Computed values

At the r2SCAN level, cubic Rb3Bi in Fm-3m shows a lattice constant a of 9.004 Å, a density of 4.235 g/cc, a mean nearest-neighbor separation of 3.899 Å, a distance from rubidium to the closest atom in its first coordination shell of 3.899 Å and a longest Rb–neighbour distance in the first coordination sphere of 3.899 Å. In the lab, it shows a = 8.98 Å (powder, X-ray diffraction) and a density of 4.27 g/cm³ (cubic, X-ray density).